Calculated properties

Within BLYP, In2CoSn in P6_3/mmc (remark: doubtful: it includes the strain energy of another functional's geometry) is found to have a formation enthalpy of 0.4 eV per atom.
When BeSiN2 (Pna21) at ambient pressure is measured, the volume is 8.36 Å³/atom (diffraction). chalcopyrite beryllium silicon nitride (5 GPa) was studied in r2SCAN, where its volume equals 8 Å³ per atom.
In experiments on SrSi (Cmcm), the volume is 27.64 Å³/atom (diffraction). strontium monosilicide in Pnma was studied in r2SCAN, where its volume equals 28 Å³ per atom.
LiSbTe2 in R-3m was studied in PET-OMat-S (machine-learned potential), where its elastic constant C44 equals 16.24 GPa, its ν_H equals 0.272, its v_L (polycrystal) equals 3.213 km s⁻¹, its speed of sound (shear waves, polycrystal) equals 1.798 km s⁻¹ and its Debye temperature derived from elastic moduli equals 194.5 K.
Within r2SCAN, GaAlS3 in R3c is found to have a unit cell dimension a of 6.087 Å, a lattice constant c of 16.51 Å, a density ρ of 3.628 g/cm^3 and an average nearest-neighbor distance of 2.375 Å.
Within r2SCAN, CaLaN4 in C2 is found to have an average Ca-site bond length (10 nearest neighbors) of 2.631 Å.
TiSi2-type RuAl2 (ε_biax = +1% in the (100) plane) was studied in r2SCAN, where its longest Al–neighbour distance in the first coordination sphere equals 2.748 Å and its out-of-plane strain ε_⊥ for the (100) orientation equals -0.490 %.
Within MS-B86bl, In2PAs in Pmn2_1 is found to have a formation enthalpy of -0.2 eV per atom.